Calculated properties

We ran DFT (LDA) on cubic NiW (space group No. 221) and found that its N(E) within ~0.2 eV of E$_F$ is 1.394 states/eV per atom and its mean Fermi speed is 3.334 10⁵ m/s. When Ti2Pd2GaSb (space group Ama2) (at 2.5 GPa) is calculated with DFT-r2SCAN, the distance from titanium to the furthest atom in its first coordination sphere is 3.087 Å and the ΔV/V$_0$ is -1.763 %. When a nanosheet of GaB$_3$N$_2$P$_2$ (uniaxial strain of +2% in the sheet plane, transverse to the shortest primitive vector) is calculated with DFT-HSE06, the calculated VBM–CBM gap is 2.54 eV. We ran DFT-r2SCAN on tetragonal Co$_4$AgRu$_5$ (space group No. 123) (in the Co$_4$AgAl$_5$ lattice) and found that its N(E) within ~0.2 eV of E$_F$ is 1.299 states/eV per atom, its degree of spin polarisation around E$_F$ is 16.41 % and its largest atomic spin magnetic moment is 2.009 μ_B. When monoclinic MnRuBr$_6$ (space group No. 12) (in the CuRuBr$_6$ lattice) is calculated with r²SCAN+rVV10, the average nearest-neighbor distance is 2.490 Å and the average distance from the Mn site to its 4 nearest neighbors is 2.529 Å. When PdTeSe (space group P-3m1) is calculated with HSE06+D3(BJ), the N(E) within ~0.4 eV of E$_F$ is 0.344 states/eV per atom. When monoclinic InGa$_6$P$_4$Sb$_3$ (space group No. 8) ([010] axis strained uniaxially by +0.5%) is calculated with DFT-r2SCAN, the distance from phosphorus to the furthest atom in its first coordination sphere is 2.565 Å and the average transverse strain is -0.103 %. When monoclinic CoPtAl$_2$ (space group No. 4) ([100] axis strained uniaxially by -0.75%) is calculated with DFT-HSE06 (remark: doubtful), the mean atomic volume is 13.6 A^3/atom. When monoclinic Bi$_2$YS$_4$Cl (space group No. 12) (in the Bi$_2$InS$_4$Cl lattice) is calculated with LAK, the calculated minimum vertical band gap is 2.828 eV. We ran DFT-HSE06 on MgPb3S4 (space group C2/m) (+2% biaxial strain in the (001) plane, other dimensions held) and found that its electron band mass is 0.27 m_0. When orthorhombic Cu$_2$GeSe$_3$ (space group No. 36) (ε$_{biax}$ = -0.5% in the (010) plane) is calculated with DFT-r2SCAN, the strain energy is 0.483 meV per atom and the average of the two in-plane principal stresses (tension taken as positive) is -0.620 GPa. We ran r²SCAN+rVV10 on triclinic C$_{14}$H$_{12}$CoN$_2$O$_{10}$ (space group No. 2) (2 GPa) and found that its cell length a is 4.801 Å, its b is 6.219 Å, its lattice constant c is 11.78 Å, its mass density is 2.169 g cm⁻³, its average nearest-neighbor distance is 1.169 Å and its smallest first-neighbour distance of cobalt is 2.065 Å. When CaMgYTaO6 (space group F-43m) is calculated with DFT-HSE06, the mass density is 5.985 g cm⁻³, the average nearest-neighbor distance is 2.111 Å, the cell length a is 7.816 Å and the average distance from the Ca site to its 12 nearest neighbors is 2.763 Å. We ran PET-MAD-S 1.6 (machine-learned potential) on tetragonal SnPtS$_4$ (space group No. 109) and found that its mean atomic volume is 21.0 A^3/atom. When tetragonal AlRuNi$_2$C (space group No. 123) is calculated with MACE-MPA-0 (machine-learned potential), the mean atomic volume is 11.4 A^3/atom. When tetragonal La$_5$Cu$_4$Al (space group No. 123) is calculated with DFT-r2SCAN, the K$_0$ is 55 GPa. When rhombohedral RhCo$_3$Ag (space group No. 160) is calculated with vdW-DF-cx (remark: doubtful: it includes the strain energy of another functional's geometry), the heat of formation is 0.25 eV atom⁻¹. We ran MACE-MPA-0 (machine-learned potential) on tetragonal CoNi$_4$Ag$_3$ (space group No. 99) ((100) plane strained biaxially by +3%, remaining dimensions unchanged) and found that its strain energy is 18.93 meV per atom and its average of the two in-plane principal stresses (tension taken as positive) is 6.664 GPa. When Ru4CuGa5 (space group P4/mmm) is calculated with PBEsol+DMFT, the largest persistent d-electron local moment in the paramagnet is 0.158 μ_B, the maximum instantaneous local moment of a d shell is 1.461 μ_B and the quasiparticle mass enhancement factor m*/m$_b$ is 1.190. When C2H3AgClN (space group P21/m) (at 3 GPa) is calculated with HSE06+D3, the calculated VBM–CBM gap is 4.32 eV. When monoclinic AsTe$_2$ (space group No. 12) is calculated with PBEsol+D3(BJ) (remark: doubtful: the gap is so narrow that the bands may be crossed or inverted), the calculated minimum vertical band gap is 0.099 eV. We ran DFT-r2SCAN on SiSe2 (space group P21/c) (-1% uniaxial strain along [010]) and found that its mean atomic volume is 26.6 A^3/atom. When unstrained SiSe2 (Ibam) is measured, the volume is 28.25 Å³/atom (diffraction). We ran DFT (LDA) on orthorhombic Fe$_3$AlB$_4$ (space group No. 47) (remark: doubtful: it includes the strain energy of another functional's geometry) and found that its heat of formation is -0.35 eV atom⁻¹. When trigonal PbCdS$_2$ (space group No. 156) is calculated with DFT-PBEsol, the mean atomic volume is 28.9 A^3/atom. We ran evGW0@r²SCAN on C2H3AuClN (space group P21/m) (at 2 GPa) and found that its calculated VBM–CBM gap is 5.29 eV. We ran DFT-r2SCAN on simple hexagonal Si (space group No. 191) and found that its mean atomic volume is 15.0 A^3/atom. Experimentally, Si (Fd-3m) has a volume of 20.02 Å³/atom (298 K, diffraction). When trigonal Ni$_2$PtAl$_3$ (space group No. 156) (ε$_{biax}$ = -1% in the (10$\bar{1}$0) plane) is calculated with EAM (force field), the strain energy is 1.496 meV per atom and the average of the two in-plane principal stresses (tension taken as positive) is -1.693 GPa. We ran HSE06+D3(BJ) on triclinic WS$_3$ (space group No. 2) and found that its calculated VBM–CBM gap is 0.00 eV. We ran r²SCAN-L on tetragonal FeIn$_3$ (space group No. 136) and found that its calculated minimum vertical band gap is 0.499 eV. When monoclinic Y$_2$Ag$_2$In$_3$ (space group No. 12) is calculated with PET-OMat-S (machine-learned potential), the heat of formation is -0.35 eV atom⁻¹. When 4H-ZnS (ε$_{biax}$ = +0.5% in the (11$\bar{2}$0) plane) is calculated with DFT-HSE06 (remark: doubtful: the reference from which the result counts may be unsound), the strain component in the direction normal to (11$\bar{2}$0) is -0.075 %. We ran DFT-HSE06 on trigonal BaIrPtSe$_6$ (space group No. 149) and found that its N(E) within ~0.2 eV of E$_F$ is 0.535 states/eV per atom.